Computed values

Q: What does the Boltzmann equation for a metal (r2SCAN, scaled by Ziman's formula, with PBEsol's spin-orbit correction) give for Zr4AsTe5 (space group C2/m) (spin-orbit: if heavy)?
A: The phonon-limited resistivity at 77 K by Ziman's formula in r2SCAN, with any correction for spin-orbit coupling is 34.60 μΩ cm.

Task: estimate the r²SCAN result for Sr₂AuN (space group Cmcm, #63).
Answer: magnetic moment 0.00 μB per atom

Q: What does r²SCAN give for K₂PdO₂ (space group Immm, #71)?
A: The electronic permittivity by r2SCAN is 4.03.

Task: estimate the rev-vdW-DF2 result for SrBiO2Br (space group Cmcm).
Answer: density 6.43 g/cm³ and energy above competing phases -72 meV/atom

Q: What does full matrix elements in PBEsol, on HSE06's bands give for Mg₂Ga₂Te₂Se₃ (space group P3̄m1, #164) (carriers: holes)?
A: The hole mobility from full matrix elements is 52 cm²/(V s).

Task: estimate the r2SCAN+rVV10 result for α-iron trifluoride.
Answer: shear modulus 40 GPa and Young's modulus 85 GPa

Task: estimate the anisotropic Eliashberg theory in r2SCAN result for La₂PSe (space group R3̄m, #166).
Answer: superconducting temperature by anisotropic Eliashberg theory in r2SCAN 0.0 K

Q: What does r²SCAN give for ZnPo (space group F-43m)?
A: The bulk modulus is 42 GPa.

Task: estimate the linear response in r2SCAN result for Sc₆Sb₅Se (space group C2/m, #12).
Answer: electron-phonon coupling λ 0.14

Task: estimate the r2SCAN+D4 result for HgSO₄ (mercuric sulfate) (space group Pmn2₁, #31).
Answer: magnetic moment 0.00 μB per atom

Task: estimate the r²SCAN result for Ba₂CuGeSi₂ (space group Fmmm, #69).
Answer: calculated band gap 0.00 eV

Task: estimate the phonons at Γ and the response to a field (r2SCAN+rVV10) result for CaBi2Se4 (space group R-3m) (temperature: 900, carriers: electrons, doping: 19).
Answer: static permittivity, as AMSET was given it 33.3 and polar phonon's effective energy 21 meV

Q: What does r2SCAN+rVV10 give for a (110) slab of BiTaO₄ (bismuth tantalate) (space group Pbcn, #60)?
A: The surface energy is 0.62 J/m².

Q: What does HSE06+D3 give for Ag₂GaAlTe₄ (space group I4̄, #82)?
A: The magnetic moment is 0.00 μB per atom.

Q: What does HSE06, of the electrons alone, at long wavelengths give for LiInSi₂O₆ clinopyroxene?
A: The birefringence is 0.022 and the refractive index is 1.678.

Task: estimate the r²SCAN result for Sm₂MgCu₂ (space group P4/mbm, #127) (remark: 4f levels left out).
Answer: calculated band gap 0.00 eV

As measured, NaFeO2 (Pna21) has a volume of 13.60 Å³/atom (diffraction).
Q: What does r2SCAN+U give for NaFeO₂ (sodium ferrite) (space group P6₃/mmc, #194)?
A: The volume is 10.7 Å³ per atom.

Q: What does r2SCAN+rVV10 give for ZnIn₂GeAs₄ (space group I4̄2m, #121)?
A: The formation energy is -0.26 eV per atom.

In experiments on MnAl (τ (L1_0), P4/mmm), the density is 5.2 g/cm³.
Task: estimate the r²SCAN result for τ-manganese aluminum.
Answer: density 4.90 g/cm³, energy above competing phases -66 meV/atom, cohesive energy 3.74 eV/atom and states at Fermi level 0.36 per eV per atom

Q: What does r²SCAN give for PmMg (space group Pm3̄m, #221) (remark: 4f moments left out)?
A: The magnetic moment is 0.00 μB per atom.

When Al2SiO5 (Pnnm) is measured, the bulk modulus is 162 GPa (andalusite, 300 K).
Q: What does r²SCAN give for Al₂SiO₅ (space group Pnnm, #58)?
A: The bulk modulus is 159 GPa.

Q: What does r²SCAN give for Fe₂CoPt₄Cu (space group P4mm, #99)?
A: The volume is 13.7 Å³ per atom.

As measured, GeAsSe (Pnna) has a volume of 24.94 Å³/atom (diffraction).
Q: What does HSE06+D3 give for GeAsSe (space group Pnna, #52)?
A: The volume is 24.0 Å³ per atom.

Task: estimate the r²SCAN result for a (100)-oriented Ca₃Sn₂O₇ surface (space group Cmc2₁, #36).
Answer: ionization energy 4.89 eV